Simulation summary

| compound | symmetry | case | method | remark | result | measured |
|---|---|---|---|---|---|---|
| LaTaSbO | P4/nmm | - | MACE-MPA-0 (machine-learned potential) | without LO-TO splitting | highest zone-center phonon frequency 428 cm-1 | - |
| cubic LaFeO3 | - | - | r2SCAN | without LO-TO splitting | highest zone-center phonon frequency 624 cm-1 | LaFeO3 (Pnma): highest zone-centre phonon = 642 cm⁻¹ (at 80 K, by Raman scattering, on a powder) |
| YAlO3 | R-3 | - | LDA | - | volume 10.9 Å³/atom | YAlO3 (P63/mmc): volume = 12.34 Å³/atom (diffraction) |
| LaBrI2 | Cmcm | -3% biaxial strain in the (010) plane | HSE06+D3 | - | longest distance from I to its first shell of neighbours 3.329 Å; strain normal to the (010) plane 1.710 % | - |
| MgPd2Al | Fm-3m | - | MVS | - | density of states within about 0.2 eV of the Fermi level 0.358 states/eV per atom; mean Fermi velocity 9.749 10⁵ m/s | - |
| LaYNi4In2 | P-6m2 | - | HSE06 | - | lowest optical phonon at the zone centre (negative if imaginary) 64.69 cm⁻¹ | - |
| Nb2IrPt5 | I4/mmm | -3% uniaxial strain along [100] | HSE12s | - | density of states within about 0.2 eV of the Fermi level 0.673 states/eV per atom; energy relative to the unstrained cell 16.47 meV/atom; uniaxial stress, positive in tension -12.77 GPa | - |
| YZrIn2 | Fm-3m | - | SevenNet-l3i5 (machine-learned potential) | doubtful: the cell is unstable against strain in DFT | elastic constant C11 76.93 GPa; elastic constant C12 79.83 GPa; elastic constant C44 31.56 GPa | - |
| SrCa3Ru4P4 | I4mm | - | HSE06 | - | formation energy -0.97 eV/atom | - |
| Si3C | R3m | at 7.5 GPa | HSE06 | - | theoretical band gap 0.00 eV | - |
| MnAlSi | I4mm | - | r2SCAN | - | volume 11.9 Å³/atom | - |
| YCuO3 | R-3c | - | MACE-MPA-0 (machine-learned potential) | - | volume 11.0 Å³/atom | - |
| ZrNi2Cd3 | P6/mmm | - | HSE03 | - | volume 17.9 Å³/atom | - |
| CaBi2O6 | P-31m | - | rVV10 | doubtful: it includes the strain energy of another functional's geometry | formation energy -1.46 eV/atom | - |
| B2 PdCu | Pm-3m | - | PBEsol | - | formation energy -0.11 eV/atom | formation enthalpy = -25.3 kJ/mol |
| Ti6PdPt | Pm-3 | - | EAM (force field) | - | transverse speed of sound in a polycrystal 1.933 km/s; elastic Debye temperature 251.8 K | - |